## NaYbTe2 (sodium ytterbium telluride) in R-3m, #166
HSEsol results
remark: 4f levels left out
calculated band gap: 1.76 eV

## Ti3CN2 in P-3m1, #164
LAK results
remark: doubtful: the k-mesh, or the interpolation on it, may be too coarse
density of states within about 0.2 eV of the Fermi level: 0.376 states/eV per atom

## FePSe3 in R-3
PBE+D3(BJ) results
remark: doubtful
density of states within about 0.2 eV of the Fermi level: 0.536 states/eV per atom

## Ni3TeO6 (trinickel tellurate) in R3, #146, -3% (0001) biaxial strain
r2SCAN meta-GGA results
hole mass (harmonic mean over directions): 3.523 m_e
largest spin moment on one atom: 1.651 μB
energy relative to the unstrained cell: 20.92 meV/atom
mean in-plane stress, positive in tension: -10.79 GPa
lab value: unstrained Ni3TeO6 (R3): ordered moment 2.03 μB (for Ni, neutron powder diffraction)

## Hg2ZnS2Se in P3m1, #156
DFT (PBE) results
bulk modulus: 51 GPa

## intermetallic NiAl2 in P-3m1, #164, -2.4% axial strain in the [0001] direction
PET-MAD-S 1.6 (machine-learned potential) results
energy relative to the unstrained cell: 6.713 meV/atom
uniaxial stress, positive in tension: -6.622 GPa

## α-germanium(II) telluride, +1.6% (11-20) biaxial strain, out-of-plane dimension fixed
DFT (PBEsol) results
lowest optical phonon at the zone centre (negative if imaginary): 78.74 cm⁻¹

## ordered Sc0.6In0.4N in I4/mmm, #139
PET-OMat-S (machine-learned potential) results
bulk modulus: 180 GPa

## HfMoN2 (hafnium molybdenum nitride) in P3m1, #156, -0.8% (0001) biaxial strain
DFT (PBEsol) results
volume: 10.6 Å³/atom

## ordered Ge0.75Si1.25C in Pm, #6, +2.4% (100) biaxial strain
DFT (PBE) results
remark: doubtful
energy relative to the unstrained cell: 7.818 meV/atom

## ZrWO5 in P1
MACE-MPA-0 (machine-learned potential) results
shear modulus (Hill average): 58.14 GPa
Young's modulus (Hill average): 155.7 GPa
highest zone-centre vibration of the computed cell: 948.4 cm⁻¹
energy relative to the Amm2 order: -30.01 meV/atom

## Cu6Hg3As4S12 in R3, #146, +1.5% axial strain in the [0001] direction
DFT (PBE) results
remark: doubtful: the gap is so narrow that the bands may be inverted
mean electron mass: 0.08 m_e